Computed values

formula	space group	theory	remark	top zone-centre optical mode [cm^-1]	measured
ScSbO3	R3m	r2SCAN	without LO-TO splitting	669	-
chalcopyrite GaSb0.5As0.5	-	HSE06+D3	without LO-TO splitting	273	-
SmScO3 (samarium scandate)	Pnma, No. 62	r2SCAN	without LO-TO splitting	668	highest zone-centre phonon = 665 cm⁻¹ (295 K, polarized Raman)
InNaSe2	R-3m, No. 166	r2SCAN+rVV10	without LO-TO splitting	206	-